First-principles data

crystal; space group; case; experiment; method; remark; result
AgI; Fm-3m; -0.8% biaxial strain in the (001) plane; unstrained AgI (P6mm): volume = 34.45 Å³/atom (diffraction); GFN1-xTB (tight binding); -; average volume per atom 28.6 Å³/atom
tetragonal ordered CdSe0.5Te0.5; #115; -; -; r²SCAN; -; computed minimum direct band gap 0.971 eV
Cu; Fm-3m; -; bulk modulus = 142 GPa (0 K); LDA; doubtful; B_0 199 GPa
delafossite PdCoO2; -; -; a = 2.831, c = 17.746 Å (delafossite 3R, hexagonal setting, powder X-ray diffraction); GGA-PBEsol; -; "lattice parameter a 2.814 angstrom; lattice constant c 17.62 angstrom; theoretical density 8.139 g cm⁻³; avg. NN distance r_NN 1.909 angstrom; distance from oxygen to the closest atom in its first coordination shell 1.884 angstrom; distance from O to its farthest first-shell neighbor 1.981 angstrom"
rhombohedral La2PbTiO6; #148; -; -; GGA-PBEsol; -; E_form -2.90 eV atom⁻¹
monoclinic silver plumbite; #15; -3% strain along [100], no Poisson relaxation; -; WC; doubtful; reciprocal of the direction-averaged inverse hole effective mass 0.955 m_e
MgSnN2; P3m1; -; -; r²SCAN; -; "theoretical density 5.062 g cm⁻³; avg. NN distance r_NN 2.046 angstrom; lattice parameter a 3.422 angstrom; lattice constant c 5.532 angstrom; mean first-shell distance at the Sn site 1.995 angstrom"
Ni3Ga; Pm-3m; on the lattice of Ni3Si; -; GGA-PBEsol; -; "density of states N(E) averaged over approximately E_F ± 0.2 eV 0.969 states/eV per atom; Fermi-surface average of v_F 2.333 10⁵ m/s; spin polarisation in the vicinity of the Fermi level -27.22 %; largest on-site spin moment 0.212 Bohr magnetons"
tetragonal AgTe2Se; #139; -; -; LDA; -; average volume per atom 24.3 Å³/atom
cubic barium zirconate; #221; +2.4% uniaxial strain parallel to [111]; -; PET-OMAD-S (machine-learned potential); -; "strain energy E_s 5.261 meV per atom; uniaxial stress σ (positive in tension) 4.771 GPa"
Li3FeN2; Ibam; +5.4% shear strain between [001] and [100]; -; rSCAN; -; "density of states N(E) averaged over approximately E_F ± 0.4 eV 0.385 states/eV per atom; spin polarisation in the vicinity of the Fermi level 44.70 %; largest on-site spin moment 1.994 Bohr magnetons"
tetragonal CaSrHf2O6; #123; -; -; MACE-MPA-0 (machine-learned potential); -; E_form -3.46 eV atom⁻¹
BaCu2O2; I41/amd; -; volume = 16.48 Å³/atom (diffraction); SevenNet-l3i5 (machine-learned potential); -; average volume per atom 17.0 Å³/atom
trigonal Ga3P2As; #156; pressure: 2 GPa; -; GGA-PBEsol; -; "lattice parameter a 3.865 angstrom; lattice constant c 9.468 angstrom; theoretical density 4.690 g cm⁻³; avg. NN distance r_NN 2.349 angstrom; distance from gallium to the closest atom in its first coordination shell 2.333 angstrom; distance from Ga to its farthest first-shell neighbor 2.425 angstrom"
tetragonal ordered Sn0.25Si0.75; #115; keeping the GeSi3 lattice; -; GGA-PBEsol; -; B_0 123 GPa
SiGe2N4; I-42d; -1.5% biaxial strain in the (001) plane; -; GGA-PBEsol; -; "lowest optical phonon frequency at Γ (imaginary shown as negative) 165.5 1/cm; relative permittivity ε_r (electronic contribution, averaged over directions) 5.313; polarization-averaged long-wavelength refractive index 2.305; optical anisotropy Δn (n_e − n_o) 0.021"